Simulation summary

Formula	Symmetry	Method	Remark	Result	experimental value
TiVO4	P2/c	r²SCAN+U	-	largest atomic magnetic moment 0.79 μ_B; saturation magnetization 0.19 T; energy change from FM to the most stable non-FM ordering 2 meV per magnetic atom	-
Mn$_4$RuGe$_3$ (manganese ruthenium germanide)	P-31m	DFT-r2SCAN	-	largest atomic magnetic moment 3.57 μ_B; saturation magnetization 1.43 T; absolute spin polarisation at the Fermi level 13 %; energy change from FM to the most stable non-FM ordering 17 meV per magnetic atom	-
Co$_8$P$_4$O$_{16}$BrF$_3$	P1	r²SCAN+U	the magnetic order is undecided	largest atomic magnetic moment 2.66 μ_B; saturation magnetization 0.00 T; energy change from FM to the most stable non-FM ordering -7 meV per magnetic atom	-
Ti$_2$NbO$_6$ (titanium niobium oxide)	P-31m	DFT-r2SCAN	-	largest atomic magnetic moment 0.25 μ_B; saturation magnetization 0.12 T; absolute spin polarisation at the Fermi level 91 %; energy change from FM to the most stable non-FM ordering 10 meV per magnetic atom	-
V2AlB6	P6/mmm	DFT-r2SCAN	-	largest atomic magnetic moment 0.89 μ_B; saturation magnetization 0.00 T; absolute spin polarisation at the Fermi level 0.00 %; energy change from FM to the most stable non-FM ordering -48 meV per magnetic atom	-
GaZr$_7$Mo$_8$O$_{32}$ (gallium zirconium molybdenum oxide)	C2	r²SCAN+U	-	largest atomic magnetic moment 1.23 μ_B; saturation magnetization 0.35 T; energy change from FM to the most stable non-FM ordering 4 meV per magnetic atom	-
NbV$_3$O$_8$ (niobium vanadium oxide)	Amm2	r²SCAN+U	-	largest atomic magnetic moment 1.43 μ_B; saturation magnetization 0.37 T; energy change from FM to the most stable non-FM ordering 7 meV per magnetic atom	-
Hg$_4$MnGa$_2$Te$_8$ (mercury manganese gallium telluride)	I-4m2	r²SCAN+rVV10	-	largest atomic magnetic moment 4.35 μ_B; saturation magnetization 0.00 T; energy change from FM to the most stable non-FM ordering -15 meV per magnetic atom	-
Mo$_2$CeSi$_2$C	P4/mmm	DFT-r2SCAN	-	largest atomic magnetic moment 0.70 μ_B; saturation magnetization 0.00 T; absolute spin polarisation at the Fermi level 0.00 %; energy change from FM to the most stable non-FM ordering -29 meV per magnetic atom	-
manganese antimonate	P321	r²SCAN+U	the magnetic order is undecided	largest atomic magnetic moment 4.23 μ_B; saturation magnetization 0.18 T; energy change from FM to the most stable non-FM ordering -4 meV per magnetic atom	ordered moment 4.12 μB (for Mn, 6 K, neutron powder diffraction), saturation moment per atom 0.5444 μB (trigonal chiral layered, powder, in a saturating field, 2.4 K, pulsed-field magnetisation)
VCd$_7$Hg$_8$Te$_8$S$_8$	P1	r²SCAN+rVV10	the magnetic order is undecided	largest atomic magnetic moment 2.34 μ_B; saturation magnetization 0.04 T; energy change from FM to the most stable non-FM ordering 1 meV per magnetic atom	-
copper metasilicate	Pmma	DFT-r2SCAN	-	largest atomic magnetic moment 0.71 μ_B; saturation magnetization 0.00 T; energy change from FM to the most stable non-FM ordering -3 meV per magnetic atom	-